Simulation summary

At the DFT (PBE) level, Hg substituting for Al in In2AlN3 (P3m1) (1 in 4) (remark: doubtful) shows a net spin magnetisation per cell of 0.921 μ_B.
According to PET-OMAD-S (machine-learned potential), Mg substituting for Na in NaCuO2 (C2/m) (1 in 12) has a substitution energy of -2.21 eV.
At the DFT (PBE) level, the (112̄0) facet of InBP₂ (R3m) (7.4 Å thick) shows a surface formation energy of 0.10 J/m^2.
As measured, bulk GaSb (zincblende, F-43m) has a band gap of 0.75 eV (300 K, direct). According to DFT (PBE), the (110) facet of cubic GaSb (11.0 Å thick) has a calculated energy band gap of 0.44 eV.
According to DFT (PBE), Al₆Co₇Ti (P4/mmm) has a formation energy of -0.54 eV/atom.
According to DFT-LDA, the (010) facet of TiHf₂CN₂ (Imm2) (6.8 Å thick) (remark: doubtful: it includes the strain energy of another functional's geometry) has a surface formation energy of 1.99 J/m^2.
According to MACE-MPA-0 (machine-learned potential), a neutral Al-on-Ti antisite in TiCu6Al (Pmm2) (32-atom cell, from the pure elements) has an E_form of -0.57 eV.
According to PBE+D3(BJ), a neutral N monovacancy (VN) in FeOCl-type TiNI (24-atom host supercell, chemical potentials taken from the elemental phases) has an E_form of 2.34 eV.
At the r2SCAN meta-GGA level, ZnCo₂MnF₈ (Pm) shows a largest atomic spin magnetic moment of 4.305 μ_B.
According to PET-OMat-S (machine-learned potential), TaNbC2 (C2/m) has a volume of 11.3 Å3/atom.
In the lab, GaAlO3 (alloy, R-3c) shows a band gap of 6.45 eV (film, XPS energy-loss onset). At the DFT (PBE) level, GaAlO₃ (R3c) shows a calculated widest band gap in the vicinity of the Fermi level of 3.640 eV and a calculated energy separation between the highest filled and lowest empty states of 3.640 eV.
According to DFT (PBEsol), a neutral Te monovacancy (VTe) (site 5 of 5) in In₇Te₁₀ (R32) (In-rich case, periodic cell with 34 atoms) has an E_form of 1.27 eV.